Calculated properties

HSE06 with spin-orbit coupling where it matters, at 300 K gives CuGeAsS (R3m, No. 160) an n-type DOS effective mass m_d* at the HSE06 level of 0.12 m₀.
DFT-r2SCAN predicts that Pd5Ge (C2/m, No. 12) has an electron–phonon coupling constant times mean square phonon energy (r2SCAN, including any spin–orbit correction) of 49 meV² and a logarithmic average phonon frequency ω_log of 12.7 meV.
DFT-r2SCAN gives a (111)-oriented orthorhombic Ru2Ge3 surface a γ_surf of 1.84 J/m².
rev-vdW-DF2 predicts that In2Ca2SeS4 (P-3m1, No. 164) has a volume per atom of 25.8 Å^3/atom.
r²SCAN+rVV10 gives Co2HoSi2 (I4/mmm, No. 139) (remark: 4f moments left out) a net spin moment of 0.00 μB per atom.
phonons alone in r²SCAN, at 300 K predicts that CuSi (Immm) has an electron MFP at 300 K (r²SCAN, incl. SOC correction if any) of 17.5 nm and a phonon-limited electrical resistivity at 300 K (r2SCAN, including any spin-orbit correction) of 7.44 μΩ·cm.
DFT-HSE06 predicts that InScTe2 (R-3m, No. 166) has a volume per atom of 31.0 Å^3/atom.
r²SCAN, at 300 K with vibrations gives L21 TiFe2Si a r2SCAN volume at 300 K including vibrational effects of 11.33 Å^3/atom.
DFT-r2SCAN predicts that NiBe2 (I4/mmm) has a maximum atomic magnetic moment μ_max of 0.36 μB, a saturation magnetization of 0.16 T, a magnitude of the spin polarization at the Fermi level of 14 % and an energy by which FM order is favored over the best competing order of 5 meV per magnetic atom.
perturbation theory (r²SCAN) predicts that SnCa3Se4 (R-3m, No. 166) (temperature: 600, bands: hse06, carriers: holes, doping: 19) has an ε_∞ (AMSET input) of 6.7.
r²SCAN+rVV10 gives a (001)-oriented IrSbSe4 surface (P2_1/c, No. 14) a γ_surf of 0.26 J/m².
DFT-r2SCAN predicts that InPd2Ca2 (C2/c, No. 15) has a volume per atom of 22.9 Å^3/atom.
DFT-HSE06 predicts that Ti2LuNaO6 (Pmn2_1, No. 31) has a computed band gap of 4.10 eV.
In experiments on YAlO3 (Pnma), the formation enthalpy is -1813.4 kJ/mol (perovskite, 298 K). DFT-r2SCAN gives YAlO3 (Pnma) a heat of formation of -3.65 eV atom⁻¹.
r²SCAN with the gap of HSE06, with independent particles gives Bi2Mn2Ca (P-3m1, No. 164) a film extinction coefficient at 365 nm of 2.29 and a Re(ñ) of the film at 365 nm of 3.11.
r²SCAN+rVV10 gives In2S5 (C2/m, No. 12) a net spin moment of 0.00 μB per atom.
HSEsol predicts that AlZnSbTe (R3m, No. 160) has a net spin moment of 0.00 μB per atom.
r²SCAN+rVV10 predicts that PbAc3C (Pm-3m, No. 221) has a volume per atom of 32.4 Å^3/atom.
Boltzmann equation in the hybrid HSE06 gives MoYO3 (Pnma, No. 62) a HSE06 coherence fraction κ_C/(κ_P + κ_C) at 300 K of 22.51 % and a HSE06 average phonon linewidth-to-frequency ratio at 300 K of 4.4 %.
DFT-r2SCAN gives Sr2Ge3 (Cmcm, No. 63) a mass density of 4.80 g/cc, an energy relative to the most stable decomposition products of 58 meV per atom, an atomisation energy per atom of 3.62 eV atom⁻¹ and a N(E_F) of 0.43 per eV per atom.
MPB, on r²SCAN+rVV10 with the gap of HSE06 predicts that AlInMgS4 (I-4, No. 82) has a minimum pitch between two waveguides at 1550 nm of 2126 nm.
When MoZn3N4 (Pmn21) is measured, the volume is 12.33 Å³/atom (295 K, diffraction). r²SCANh gives wurtzite-derived MoZn3N4 a volume per atom of 12.1 Å^3/atom.
DFT-HSE06 gives SrGeSe2 (P2_1/c, No. 14) a computed band gap of 1.99 eV.
r²SCAN+rVV10 gives a (0001)-oriented TaInSe2 surface (P-6m2, No. 187) a γ_surf of 0.38 J/m².